Simulation summary

SrAl2O4 [Pnma], at 10 gigapascals / HSE06 hybrid DFT / theoretical band gap: 6.3 eV [observed: SrAl2O4 (P21) at ambient pressure: band gap 6.5 eV]
1T-ZrTe2, uniaxial strain ∥ [1-100]: +3% / r2SCAN+rVV10 / density of states within about 0.2 eV of the Fermi level: 0.199 states/eV per atom / mean Fermi velocity: 3.626 10⁵ m/s
half-Heusler HfPtGe / HSE06 hybrid DFT / bulk modulus: 166 GPa
Y2ZrN3 [P-3m1], at 4 gigapascals / DFT-LDA / density of states within about 0.2 eV of the Fermi level: 0.184 states/eV per atom
chalcopyrite CuInTe2 / DFT (PBEsol) / volume: 30 Å³ per atom [observed: volume 29.33 Å³/atom (diffraction)]
CaBiSbF8 [Cm] / TM (remark: doubtful) / mean electron effective mass: 1.61 electron masses
Cs3H2F [Immm] / r2SCAN meta-GGA / lattice constant a: 4.389 Å / lattice constant b: 6.225 Å / lattice constant c: 13.26 Å / density: 3.848 g/cm³ / mean distance to the nearest neighbour: 3.070 Å / shortest distance from Cs to its first shell of neighbours: 3.026 Å
Ti2CSn [R-3m] / r2SCAN meta-GGA / formation energy: -0.8 eV per atom
PbGe3Si [Imm2] / DFT (PBEsol) / elastic Debye temperature: 253.3 K
L12 TiPt3, uniaxial strain ∥ [111]: -2% / LAK / density of states within about 0.2 eV of the Fermi level: 0.348 states/eV per atom / mean Fermi velocity: 2.751 10⁵ m/s / energy relative to the unstrained cell: 6.455 meV/atom / uniaxial stress, positive in tension: -6.645 GPa
Hf2ZrS4Te2 [P3m1] / r2SCAN+rVV10 / density of states within about 0.2 eV of the Fermi level: 0.199 states/eV per atom
RbLi2As [R-3m] / vdW-DF2 / formation energy: -0.7 eV per atom
VCo5 [Cmmm] / DFT (PBEsol) (remark: doubtful) / volume: 10 Å³ per atom
Mo [Im-3m], -0.8% biaxial strain in the (111) plane / r2SCAN meta-GGA / resistivity times mean free path, ρλ (in the basal plane): 6.122 10⁻¹⁶ Ω m² / resistivity times mean free path, ρλ (along c): 6.115 10⁻¹⁶ Ω m² / energy relative to the unstrained cell: 2.803 meV/atom / mean in-plane stress, positive in tension: -3.583 GPa
ordered SrSe0.2S0.6Te0.2 [Cm] / RS-DDH / theoretical smallest direct gap: 3.781 eV
ScPd2Cu [I4/mmm] / rev-vdW-DF2 / formation energy: -0.7 eV per atom
BiPS2I2 [Pm], using the BiPSe2I2 cell parameters / r2SCAN meta-GGA / theoretical smallest direct gap: 1.274 eV
PtB [P4/nmm] / HSEsol / volume: 11 Å³ per atom [observed: PtB (P63/mmc): volume 9.91 Å³/atom (diffraction)]
RuNiSn4 [R-3m] / r2SCAN+rVV10 / density of states within about 0.2 eV of the Fermi level: 0.432 states/eV per atom
LiSbO2 [C2/c] / vdW-DF2 / formation energy: -1.8 eV per atom
Mg2Au3Zn3 [Amm2], using the Mg2Ir3Zn3 cell parameters / HSE06 hybrid DFT / density of states within about 0.2 eV of the Fermi level: 0.191 states/eV per atom
L12-ordered Au3Cu, +2% (110) biaxial strain, out-of-plane dimension fixed / mBEEF / theoretical band gap: 0.0 eV [observed: unstrained Au3Cu (ordered L1_2, Pm-3m): band gap 0 eV (metallic, no gap)]
Cd3Cu3S2Se4 [P-3m1] / r2SCAN meta-GGA / volume: 19 Å³ per atom
Pt3IrSi2 [P-4m2] / r2SCAN meta-GGA / volume: 15 Å³ per atom
Zr4InAl [P-6m2] / HSE06 hybrid DFT / lowest optical phonon at the zone centre (negative if imaginary): 86.22 cm⁻¹
In3Ga3P4Sb2 [P3m1], applied [11-20]–[1-100] shear of +1.5% / DFT (PBEsol) (remark: without LO-TO splitting) / highest zone-center phonon frequency: 354 cm⁻¹
Y2S [P6_3mc] / optB88-vdW / density of states within about 0.2 eV of the Fermi level: 0.849 states/eV per atom
ordered NaMg0.5Hg0.5F3 [R3] / DFT-LDA / volume: 13 Å³ per atom
KMgBi [P4/nmm], at 2 gigapascals / DFT (PBEsol) / lowest optical phonon at the zone centre (negative if imaginary): 56.32 cm⁻¹ / mean lattice thermal conductivity at 300 K: 4.014 W/(m K) / lattice thermal conductivity across the c axis at 300 K: 5.090 W/(m K) / lattice thermal conductivity along the c axis at 300 K: 1.861 W/(m K) / mean lattice thermal conductivity at 300 K with a single isotope of each element: 4.084 W/(m K) [observed: KMgBi (P4/nmm) at ambient pressure: thermal conductivity 0.929 W/(m K) (single crystal, along c, 300 K, steady-state heater and sink), thermal conductivity 3.4 W/(m K) (single crystal, in the basal plane, 300 K, steady-state heater and sink)]
ordered Cd0.75Hg0.25S0.5Te0.5 [P3m1], at 6 gigapascals / LAK / theoretical band gap: 0.3 eV
LuAgS2 [C2] / r2SCAN meta-GGA / hole mass (harmonic mean over directions): 0.634 m_e
zinc-blende BeS, uniaxial strain ∥ [110]: -1% / HSE06+BSE / binding energy of the lowest direct exciton: 0.332 eV / energy of the lowest bright exciton: 6.364 eV / refractive index at 589 nm with excitons: 2.499